C40 VSi2 (P6222): theory against experiment

Density: expt.: 4.71 g/cm³ (CrSi2 type, X-ray); 4.5 g/cm³ (hexagonal); 4.6 g/cm³ (300 K) | calculated: DFT (PBE) 4.64 g/cm³; DFT (LDA) 4.835 g/cm³; DFT (PBEsol) 4.76 g/cm³; DFT (r2SCAN) 4.746 g/cm³
Young's modulus: expt.: 331 GPa; 342.6 GPa (single crystal, Hill average of measured single-crystal elastic constants) | calculated: DFT (r2SCAN) 379 GPa; DFT (PBE) 345 GPa; PET-OMAD-S (machine-learned potential) 328 GPa; MACE-MPA-0 (machine-learned potential) 365.7 GPa; DFT (LDA) 384.4 GPa; DFT (PBEsol) 369.4 GPa
C13: expt.: 68.1 GPa (experimental value quoted from Chu et al. 1996) | calculated: DFT (PBE) 74.52 GPa; MACE-MPA-0 (machine-learned potential) 129.3 GPa; DFT (r2SCAN) 78.2 GPa; DFT (LDA) 81.63 GPa; PET-OMAD-S (machine-learned potential) 90.49 GPa; DFT (PBEsol) 79.22 GPa
Debye temperature: expt.: 665 K (calorimetric, low-temperature specific heat) | calculated: DFT (PBE) 792.5 K; MACE-MPA-0 (machine-learned potential) 797.1 K; DFT (PBEsol) 813.4 K; DFT (LDA) 827.9 K; DFT (r2SCAN) 826 K; PET-OMAD-S (machine-learned potential) 762.1 K
C44: expt.: 135.7 GPa (experimental value quoted from Chu et al. 1996) | calculated: DFT (LDA) 149.3 GPa; MACE-MPA-0 (machine-learned potential) 131.8 GPa; DFT (PBEsol) 140 GPa; PET-OMAD-S (machine-learned potential) 124.7 GPa; DFT (PBE) 134.4 GPa; DFT (r2SCAN) 146 GPa
C12: expt.: 50.6 GPa (experimental value quoted from Chu et al. 1996) | calculated: DFT (PBEsol) 62.16 GPa; PET-OMAD-S (machine-learned potential) 57.66 GPa; DFT (LDA) 63.27 GPa; DFT (PBE) 56.18 GPa; MACE-MPA-0 (machine-learned potential) 97.03 GPa; DFT (r2SCAN) 56.76 GPa
Longitudinal speed of sound: expt.: 8.76 km/s (by ultrasonic measurement); 8.757 km/s (ultrasonic) | calculated: PET-OMAD-S (machine-learned potential) 8.694 km/s; DFT (LDA) 9.21 km/s; DFT (PBE) 8.96 km/s; MACE-MPA-0 (machine-learned potential) 9.492 km/s; DFT (PBEsol) 9.144 km/s; DFT (r2SCAN) 9.24 km/s